barium gadolinium zinc oxide (BaGd2ZnO5) (space group Pnma, #62) by revPBE+D3 => spin moment of Gd 6.80 μB
Gd(NO3)(OH)2 (space group P21) by BEEF-vdW => spin moment of Gd 6.87 μB
huntite-type gadolinium iron borate by PBE0 => spin moment of Gd 6.91 μB, spin moment of Fe 4.07 μB
GdN (gadolinium nitride) (space group Fm-3m, #225) by vdW-DF-cx => spin moment of Gd 6.86 μB [measured: GdN (Fm-3m): ordered moment 7 μB (film, 79.4 nm, for Gd, SQUID saturation magnetisation)]
cesium gadolinium mercury selenide (CsGdHgSe3) (space group Cmcm, #63) by DFT-PBEsol => spin moment of Gd 6.88 μB
orthorhombic gadolinium manganite by optB86b-vdW => spin moment of Gd 6.77 μB, spin moment of Mn 3.24 μB
potassium gadolinium fluoride (K3GdF6) (space group P2_1/c, #14) by DFT-HSE06 => spin moment of Gd 6.84 μB
GdAg2 (space group I4/mmm) by PBE0 => spin moment of Gd 7.14 μB